Computed values

Crystal & Space group & Case & experimental value & Method & Remark & Result \\
\hline
Cs1 Li1 Sn2 & No. 2 & - & - & r2SCAN+rVV10 & - & area-weighted mean surface energy from the Wulff construction 0.25 J m-2; surface area fraction of the dominant form on the equilibrium crystal shape 26 %; flatness of the equilibrium crystal shape 1.01; crystal elongation from the Wulff construction 1.19; degree of sphericity of the equilibrium crystal habit 0.90; energy of formation of a 5 nm nanocrystal -0.278 eV atom⁻¹ \\
Mg10 Ni3 O16 & No. 8 & (10-1) surface plane, non-spin-polarized & - & r²SCAN & - & surface formation energy 1.12 J m-2 \\
Al3 Cu1 Ta1 W1 & No. 186 & - & - & r²SCAN & - & current spin polarization P (majority minus minority) 0.00 %; minimum plasma frequency over all directions 3.20 eV; largest principal plasma frequency 3.27 eV; resistivity–mean free path product 23.3 10⁻¹⁶ Ω m²; best-axis resistivity scaling figure of merit ρ_0 × λ 22.4 10⁻¹⁶ Ω m²; (ρλ)_max (worst axis) 25.5 10⁻¹⁶ Ω m² \\
Ir2 Nb3 Pt6 W1 & No. 38 & - & - & r²SCAN & - & incompressibility 286 GPa \\
Al1 Fe6 Ge1 & No. 59 & - & - & r²SCAN & - & V/N 12.1 Å^3/atom \\
CaGa2O4 & P21/m & - & - & r²SCAN & - & hydrogenic donor ionization energy E_D 40.29 meV; donor Bohr radius 14.2 angstrom; effective static dielectric constant seen by a point charge 12.5 \\
Lu1 N2 Zr1 & No. 129 & - & - & r²SCAN & - & calculated electronic band gap 0.00 eV \\
Li2CdGeO4 & Pc & - & - & r²SCAN & - & magnetic moment 0.00 μB/atom \\
Cs1 Si8 Y6 & No. 71 & - & - & r²SCAN & - & magnetic moment 0.00 μB/atom \\
Al4 Ir1 La4 Ni3 & No. 6 & - & - & r2SCAN+rVV10 & - & magnetic moment 0.00 μB/atom \\
La2NF & R-3m & (0001) surface & - & RPBE & - & RPBE E_ads(N2, molecular) -1.26 eV \\
EuZrSi2O7 & C2 & (100) surface & - & r²SCAN & - & ionisation energy 3.02 eV \\
SeS & R-3 & - & - & G0W0 with spin-orbit coupling & - & calculated electronic band gap 2.98 eV \\
S1 Ta2 & No. 130 & - & - & r2SCAN+rVV10 & - & interlayer slip barrier per unit area 0.99 meV Å⁻²; interlayer slip barrier (harder-to-shear interface if there are two) 0.99 meV Å⁻² \\
As8 Hf4 O27 & No. 4 & - & - & HSE & - & calculated electronic band gap 4.59 eV \\
Li2 S16 Si4 V7 & No. 1 & - & - & HSE & - & calculated electronic band gap 2.61 eV \\
LaScN2 & R-3m & - & - & r²SCAN & - & heat of formation -1.66 eV atom⁻¹ \\
rock-salt MgS & Fm-3m & - & density = 2.68 g/cm³ (cubic, theoretical density), cohesive energy = 185 kcal/mol (298 K) & r2SCAN+rVV10 & - & mass density 2.69 g/cm^3; formation energy ΔE_cp relative to the most competing phases -847 meV per atom; crystal binding energy relative to isolated atoms 4.14 eV atom⁻¹ \\
Ni6IrCu & Fm-3m & (110) surface & - & r²SCAN & - & surface formation energy 2.47 J m-2 \\
Li3 N12 Ti8 & No. 65 & (021) surface plane & - & r²SCAN & - & surface formation energy 1.21 J m-2 \\
Pt4Ge & I4/m & (121) surface & - & r²SCAN & - & surface formation energy 1.02 J m-2 \\
Ta2Be17 & R-3m & (0001) surface & - & RPBE & - & E_ads(H) from RPBE -0.68 eV; E_ads(N) from RPBE -2.14 eV; DFT-RPBE ΔΔE_ads(H − N) 1.46 eV \\
strontium triarsenide (SrAs3) & No. 12 & - & - & r2SCAN+rVV10 & - & V/N 25.0 Å^3/atom \\
Ga4 O16 Ti7 & No. 166 & - & - & r²SCAN & the magnetic order is undecided & largest atomic magnetic moment 0.64 Bohr magnetons; magnetisation μ_0M 0.04 T; absolute value of the spin polarization at E_F 3 %; energy by which FM order is favored over the best competing order -2.8 meV per magnetic atom \\
Cu3 Li1 S2 & No. 224 & - & - & HSE & - & calculated electronic band gap 1.11 eV \\
MnNi3 & P63/mmc & - & - & r²SCAN & - & heat of formation -0.17 eV atom⁻¹ \\
Ca3 O8 Rb4 W1 & No. 194 & (10-10) surface plane & - & band alignment in G0W0 (on r2SCAN's bands) & about 0.9 eV less on a face of like energy; a learned potential puts a cut that couldn't be used 0.06 J/m² lower & G0W0 ionization potential of the most stable surface 5.31 eV; G0W0 electron affinity 0.77 eV \\
MgTiO2 & P63/mmc & - & - & r²SCAN & - & shear modulus of elasticity 169 GPa; E-modulus 400 GPa \\
scheelite-type HfSiO4 & I41/a & - & HfSiO4 (I41/amd): formation enthalpy = -2050 kJ/mol (powder, 298 K, drop solution calorimetry) & r2SCAN0 & - & heat of formation -3.46 eV atom⁻¹ \\
Al2 Ca1 Mg1 N6 Si2 & No. 7 & - & - & HSE & - & HSE06 bulk modulus 188 GPa; HSE06 shear modulus G 109 GPa; HSE06 Young's modulus 274 GPa \\
CrMoO4 & I41md & - & - & r2SCAN+U & - & largest atomic magnetic moment 2.41 Bohr magnetons; magnetisation μ_0M 0.73 T; energy by which FM order is favored over the best competing order 18 meV per magnetic atom \\
Cs1 Cu2 Se4 V1 & No. 28 & - & - & r²SCAN & - & mass density 4.36 g/cm^3; crystal binding energy relative to isolated atoms 3.75 eV atom⁻¹ \\